DFT results

Task: estimate the r²SCAN result for Ba6Y2Ti4O17 in P63/mmc.
Answer: electron density of states mass 3.1 m_e, effective density of conduction states at 300 K 1.4e+20 per cm³, distance to the next conduction band 0.00 eV, hole mass 2.7 m_e, hole density of states mass 2.8 m_e and effective density of valence states at 300 K 1.2e+20 per cm³

Q: What does r²SCAN give for tetragonal V2CrCo in #123?
A: The absorption of a small sphere in water (400 to 700 nm) is 7.3 μm²/μm³ and the absorption of a small sphere in water (700 to 1350 nm) is 4.0 μm²/μm³.

Q: What does r2SCAN+U give for tetragonal CoCrSbO6 in #102?
A: The gap slope with pressure is 2.5 meV/GPa, the theoretical gap slope with log volume is -0.54 eV, the theoretical least direct gap slope with log volume is -0.66 eV, the log moment slope with log volume is 1.95 and the hydrostatic bulk modulus is 219 GPa.

Experimentally, Sr2SiS4 (monoclinic P21/m) has a band gap of 4.35 eV (powder, diffuse reflectance).
Q: What does HSE06 give for orthorhombic Sr2SiS4 in #40?
A: The theoretical band gap is 4.41 eV.

Q: What does r²SCAN give for tetragonal CaY4Au5 in #123?
A: The elastic constant (C11) is 125 GPa, the elastic constant (C12) is 61.5 GPa, the elastic constant (C13) is 61.1 GPa, the elastic constant (C33) is 124 GPa, the elastic constant (C44) is 29.5 GPa and the elastic constant (C66) is 32.8 GPa.

Task: estimate the r²SCAN result for La9YSn2 in P4/mmm.
Answer: states at Fermi level with spin-orbit coupling 1.10 per eV per atom

Q: What does r²SCAN give for tetragonal TiNbMn2 in #123?
A: The magnetisation is 0.13 T and the spin polarisation at Fermi level is -52 %.

Q: What does r2SCAN+rVV10 give for C5H4BrClCuN in P21/c?
A: The bulk over shear modulus is 2.80, the longitudinal sound speed is 2.95 km/s, the transverse sound speed is 1.45 km/s, the mean sound speed is 1.63 km/s, the Debye temperature is 207 K and the minimum lattice thermal conductivity is 0.60 W/(m K).

Q: What does r²SCAN give for BaCaSn4 in F-43m?
A: The mean Bader basin volume (Ba) is 29.2 Å³, the mean Bader basin volume (Ca) is 18.1 Å³ and the mean Bader basin volume (Sn) is 34.1 Å³.

Task: estimate the r²SCAN result for monoclinic Ag2CuPtO4 in #10.
Answer: sizes of spin moments (with spin-orbit coupling, Cu) 0.54 μB

Q: What does r²SCAN give for monoclinic Pd8SnSb2 in #12?
A: The permittivity at 633 nm (ε1) is -5.7 and the permittivity at 633 nm (ε2) is 18.

Task: estimate the r²SCAN result for rhombohedral K2TiMo3O12 in #166.
Answer: mean Bader charge (K) 0.93 e, mean Bader charge (Ti) 2.39 e, mean Bader charge (Mo) 2.92 e and mean Bader charge (O) -1.08 e

Q: What does r2SCAN+rVV10 give for triclinic C28H26N4O10S2 in #2?
A: The electrons per atom (filled shells, C 2p) is 2.6, the band centre from the valence band top (filled shells, C 2p) is -5.15 eV, the electrons per atom (filled shells, H 1s) is 0.6, the band centre from the valence band top (filled shells, H 1s) is -5.84 eV, the electrons per atom (filled shells, O 2p) is 4.8 and the band centre from the valence band top (filled shells, O 2p) is -2.95 eV.

Task: estimate the r²SCAN result for tetragonal Sr2MgRh4Ge3 in #115.
Answer: bulk modulus 109 GPa

Q: What does r²SCAN give for orthorhombic KHf2N3 in #63?
A: The field gradient Vzz (K) is 3.53 ×10²¹ V/m², the field gradient's asymmetry (K) is 0.61, the quadrupole coupling size (K) is 5.15 MHz, the highest NQR line (K) is 2.73 MHz, the field gradient Vzz (Hf) is -7.87 ×10²¹ V/m² and the field gradient's asymmetry (Hf) is 0.07.

Q: What does r²SCAN give for rhombohedral LaB2C in #166?
A: The states at the Fermi level is 0.30 per eV per atom.

Task: estimate the r2SCAN+rVV10 result for triclinic C9H8F7NSi in #2.
Answer: mean electron mass 8.10 electron masses

Q: What does r2SCAN+rVV10 give for triclinic HgH2F5 in #1?
A: The nearest neighbours (H–F) is 1.01 Å and the nearest neighbours (Hg–F) is 2.00 Å.

Q: What does r²SCAN give for LaYPd2As2 in P-3m1?
A: The mean Bader charge (La) is 1.64 e, the mean Bader charge (Y) is 1.83 e, the mean Bader charge (Pd) is -0.73 e and the mean Bader charge (As) is -1.00 e.

Q: What does r2SCAN+rVV10 give for monoclinic C34H22S4 in #12?
A: The hole mass (at 2° from c) is 0.89 m_e, the hole mass (along b) is 3.5 m_e and the hole mass (at 2° from the normal to the bc plane) is 14 m_e.

Task: estimate the r2SCAN+U result for FeZrTaO6 in P42nm.
Answer: bulk modulus 216 GPa

Task: estimate the r2SCAN+rVV10 shifted to the HSE06 gap result for orthorhombic CsSeCN (caesium selenocyanate) in #62.
Answer: refractive index at long wavelengths 1.82, electronic permittivity 3.32, refractive index at 589 nm 1.87, birefringence at long wavelengths 0.275, birefringence at 589 nm 0.311 and Abbe number 24

Task: estimate the r2SCAN+U result for cubic Sr2ZnFeO6 in #225.
Answer: interband ε2 (0.5 eV) 8.5, interband ε2 (0.75 eV) 3.2, interband ε2 (1 eV) 1.4, interband ε2 (1.25 eV) 1.0, interband ε2 (1.5 eV) 6.3 and interband ε2 (2 eV) 8.8

Task: estimate the r²SCAN result for tetragonal Ca2ScPt4Al3 in #115.
Answer: field gradient Vzz (Ca) 1.25 ×10²¹ V/m², field gradient's asymmetry (Ca) 0.05, quadrupole coupling size (Ca) 1.24 MHz, highest NQR line (Ca) 0.265 MHz, field gradient Vzz (Sc) 2.27 ×10²¹ V/m² and field gradient's asymmetry (Sc) 0.00